- TaCr2S6 [C2/m]: r2SCAN+rVV10 theoretical band gap E$_{g}$ 0.00 eV
- zinc-blende InN, uniaxial [111] strain of +1.2%: LDA (VWN) theoretical band gap E$_{g}$ 0.00 eV; vs experiment: unstrained InN (zincblende, F-43m): band gap 0.61 eV (direct)
- Hf$_{2}$Mn$_{3}$Ga [R$\bar{3}$m, no. 166], +1% equibiaxial strain in (0001), other strain components zero: DFT-HSE06 theoretical band gap E$_{g}$ 0.00 eV
- KAg$_{2}$PSe$_{4}$ [I$\bar{4}$2m, no. 121]: HSEsol theoretical band gap E$_{g}$ 1.37 eV
- NiCrF6 [R-3]: PBEsol0 theoretical band gap E$_{g}$ 3.32 eV
- SiS [Cmc2$_{1}$, no. 36], +2% equibiaxial strain in (010): rVV10 theoretical band gap E$_{g}$ 0.00 eV
- Au$_{3}$TaTe$_{4}$ [P$\bar{4}$3m, no. 215]: DFT-PBEsol theoretical band gap E$_{g}$ 1.09 eV
- ordered MgSe$_{0.25}$Te$_{0.75}$ [R3m, no. 160], -2.4% equibiaxial strain in (0001): GW (G0W0 from r2SCAN) theoretical band gap E$_{g}$ 3.43 eV
- CsLuO$_{2}$ [R$\bar{3}$m, no. 166], keeping the CsLaO$_{2}$ lattice: DFT-HSE06 theoretical band gap E$_{g}$ 3.71 eV
- H$_{4}$GeNCl$_{3}$ [R3, no. 146], pressurized to 1 GPa: evGW@r2SCAN theoretical band gap E$_{g}$ 4.46 eV
- InAl$_{2}$ [I4/mmm, no. 139]: AM05 theoretical band gap E$_{g}$ 0.00 eV
- TaP2 [Immm]: DFT-HSE06 theoretical band gap E$_{g}$ 0.00 eV
- NiCu$_{3}$Ag$_{2}$ [P$\bar{3}$m1, no. 164], +2% [0001] uniaxial strain, lateral dimensions fixed: DFT-HSE06 theoretical band gap E$_{g}$ 0.00 eV
- TiVB$_{4}$ [P6/mmm, no. 191]: rVV10 theoretical band gap E$_{g}$ 0.00 eV
- CdZn5S4Se2 [P3m1], on the lattice of MgZn5S4Se2: DFT-r2SCAN theoretical band gap E$_{g}$ 1.40 eV
- TiMoAl [P6$_{3}$/mmc, no. 194], keeping the TiNbAl lattice: DFT-HSE06 theoretical band gap E$_{g}$ 0.00 eV
- zinc-blende ZnSe: DFT-PBEsol theoretical band gap E$_{g}$ 1.25 eV; vs experiment: band gap 2.8 eV (0 K)
- Co4GaAl3 [Pmmm]: r2SCAN+rVV10 theoretical band gap E$_{g}$ 0.00 eV
- Zr$_{4}$AlGe [I422, no. 97]: DFT-HSE06 theoretical band gap E$_{g}$ 0.00 eV
- Ti$_{2}$NbGe$_{2}$Si$_{4}$ [C222, no. 21]: DFT (LDA) theoretical band gap E$_{g}$ 0.00 eV
- Sc$_{2}$InN$_{3}$ [I4/mmm, no. 139], +2.25% equibiaxial strain in (001), other strain components zero: DFT-HSE06 theoretical band gap E$_{g}$ 1.68 eV
- Sr$_{2}$CuO$_{4}$ [I4/mmm, no. 139]: PBEsol+DMFT theoretical band gap E$_{g}$ 0.00 eV
- MgAl$_{3}$ [I4/mmm, no. 139], keeping the VAl$_{3}$ lattice: HISS theoretical band gap E$_{g}$ 0.00 eV
- Ti$_{2}$SiN [R$\bar{3}$m, no. 166]: DFT-HSE06 theoretical band gap E$_{g}$ 0.00 eV
- NaZnSb [P6$_{3}$/mmc, no. 194]: DFT-PBEsol theoretical band gap E$_{g}$ 0.68 eV
- BeO [P63/m]: DFT-PBEsol theoretical band gap E$_{g}$ 6.41 eV; vs experiment: BeO (wurtzite, P63mc): band gap 10.6 eV
- PtSe$_{2}$ [Fd$\bar{3}$m, no. 227]: r2SCAN0 theoretical band gap E$_{g}$ 2.03 eV; vs experiment: PtSe2 (1T, P-3m1): band gap 0.62 eV (film, bilayer, scanning tunneling spectroscopy)
- ordered Sr$_{2}$SeBr$_{0.5}$Cl$_{1.5}$ [Cm, no. 8]: DD-r2SCANH theoretical band gap E$_{g}$ 5.71 eV
- Y$_{3}$O [P6$_{3}$22, no. 182]: optB86b-vdW theoretical band gap E$_{g}$ 0.00 eV
- VTiCN [R3m, no. 160]: DFT-HSE06 theoretical band gap E$_{g}$ 0.00 eV
- Sb4Te4I3Cl [Cm]: r2SCAN+D3(BJ) theoretical band gap E$_{g}$ 0.82 eV
- PdIn [Pm$\bar{3}$m, no. 221], +2.25% [111] uniaxial strain, lateral dimensions fixed: DFT-r2SCAN theoretical band gap E$_{g}$ 0.00 eV; vs experiment: unstrained PdIn (B2, Pm-3m): band gap 0 eV (a metal, no gap)